First-principles data

SevenNet-l3i5 (machine-learned potential) run on Ag2 Nb1 O6 Ta1 (#148) (remark: without LO-TO splitting) finished: ω_max(Γ) = 867 1/cm
MACE-MPA-0 (machine-learned potential) run on zinc-blende aluminum phosphide (#216), +0.8% isotropic strain within the (111) plane finished: cell volume per atom = 20.9 Å³ per atom
HSE06@PBE run on ordered In0.75Ga0.25Se, sheet, in-plane εxx = εyy = +4% finished: electron affinity χ = 4.55 eV
r2SCAN run on Pt3PdGe2Si2 (Pm), +1.6% uniaxial strain along [100], other dimensions held finished: N(E) within ~0.2 eV of EF = 0.241 states/eV per atom, strain energy Es = 2.833 meV atom⁻¹, uniaxial stress (+ tensile, − compressive) = 3.706 GPa
r2SCAN run on scheelite SrWO4 (I41/a), at 8 GPa finished: theoretical smallest direct gap = 4.948 eV
LDA run on As1 In2 N1 (#156) finished: theoretical electronic band gap = 0.00 eV
LDA run on CaF2-type cobalt disilicide, -1.5% isotropic strain within the (001) plane finished: cell volume per atom = 12.2 Å³ per atom; vs experiment: unstrained CoSi2 (Fm-3m): volume 12.87 Å³/atom (diffraction)
PBEsol run on fluorite-type nickel disilicide, (110) plane strained biaxially by +3%, remaining dimensions unchanged finished: N(E) within ~0.2 eV of EF = 0.317 states/eV per atom, mean Fermi speed = 6.744 10⁵ m/s, direction-averaged in-plane stress σip (positive for tension) = 9.123 GPa
PBEsol run on Cd4 Ge1 O8 Si1 (#156) finished: ΔHf = -1.60 eV atom⁻¹
PBE run on Br6 Pb1 Rb2 Sr1 (#14), uniaxial strain ∥ [100]: -3.6% finished: a-axis lattice constant = 11.21 angstrom, lattice constant b = 8.195 angstrom, cell length c = 8.536 angstrom, crystallographic density Dx = 4.002 g/cm^3, average nearest-neighbor distance ⟨dNN⟩ = 3.118 angstrom, shortest bond length from Rb to its first coordination sphere = 3.431 angstrom
PET-OMAD-S (machine-learned potential) run on Ag6 Cu8 Ni1 Pt1 (#6), +1.2% isotropic strain within the (010) plane finished: strain energy Es = 2.786 meV atom⁻¹, direction-averaged in-plane stress σip (positive for tension) = 2.699 GPa
PBE run on As1 Cl1 O4 Y4 (#10), uniaxial strain ∥ [010]: -1% finished: CBM effective mass = 0.69 m_e
PBEsol run on Cu3Au-type MnNi3 finished: N(E) within ~0.2 eV of EF = 1.149 states/eV per atom, mean Fermi speed = 2.363 10⁵ m/s, spin polarization near EF = 12.70 %, Hill shear modulus = 105.2 GPa, VRH-averaged elastic modulus E = 269.0 GPa, c11 = 287.7 GPa
LDA run on ordered Cd0.75Hg0.25Se (#166) (remark: doubtful: it includes the strain energy of another functional's geometry) finished: ΔHf = -0.35 eV atom⁻¹
PBE+D3(BJ) run on Al2 O6 Pb1 Ti1 (#164) finished: N(E) within ~0.2 eV of EF = 0.424 states/eV per atom
PET-OMat-S (machine-learned potential) run on delta-tantalum nitride (#225) (remark: without LO-TO splitting) finished: ω_max(Γ) = 392 1/cm
MACE-MPA-0 (machine-learned potential) run on B2 Mo1 Re1 (#109) finished: Hill shear modulus = 158.4 GPa, VRH-averaged elastic modulus E = 418.0 GPa, c11 = 608.7 GPa, c12 = 278.6 GPa, c13 = 322.8 GPa, c33 = 436.5 GPa
HSE06@PBE run on Al2AsSb (R3m), +2% biaxial strain in the (11-20) plane, other dimensions held finished: theoretical electronic band gap = 0.71 eV
PBEsol run on Cd3 Mg1 O6 Zn2 (#157), uniaxial strain ∥ [11-20]: -0.5% finished: cell volume per atom = 13.8 Å³ per atom
PBEsol run on O8 Ti1 V2 W1 (#6) (remark: doubtful: it includes the strain energy of another functional's geometry) finished: ΔHf = -2.50 eV atom⁻¹
PBE run on ordered Mg0.5Zn0.5O (#156), uniaxial strain ∥ [11-20]: -2.4% finished: a-axis lattice constant = 3.303 angstrom, cell length c = 5.245 angstrom, crystallographic density Dx = 4.147 g/cm^3, average nearest-neighbor distance ⟨dNN⟩ = 1.989 angstrom, shortest bond length from O to its first coordination sphere = 1.976 angstrom, maximum distance from O to its first-shell neighbors = 2.006 angstrom
HSE06 run on Cr1 Mn1 O7 V2 (#5) finished: largest on-site spin moment = 4.442 μ_B
PBE+U run on Ag5 O6 V2 (#162) finished: ΔHf = -1.25 eV atom⁻¹
r2SCAN run on Ge7Sn5 (R3) finished: cell volume per atom = 27.7 Å³ per atom